HSE06, corrected for spin-orbit coupling run on HgSO4 in Pmn2_1 finished: heat of formation = -1.1 eV atom⁻¹ [expt.: formation enthalpy -707.4 kJ/mol (powder, standard thermochemical table)]
PBE run on NiSO4 in Cmcm finished: heat of formation = -1.1 eV atom⁻¹ [expt.: formation enthalpy -213 kcal/mol (298 K, dissociation pressure)]
HSE06+D3 run on zircon-type YbPO4 finished: heat of formation = -3.1 eV atom⁻¹ [expt.: formation enthalpy -1937 kJ/mol (powder, 298 K, oxide-melt drop solution calorimetry)]
HSEsol run on chalcopyrite CuGaSe2 finished: heat of formation = -0.6 eV atom⁻¹ [expt.: formation enthalpy -316.6 kJ/mol, or -0.8203 eV/atom]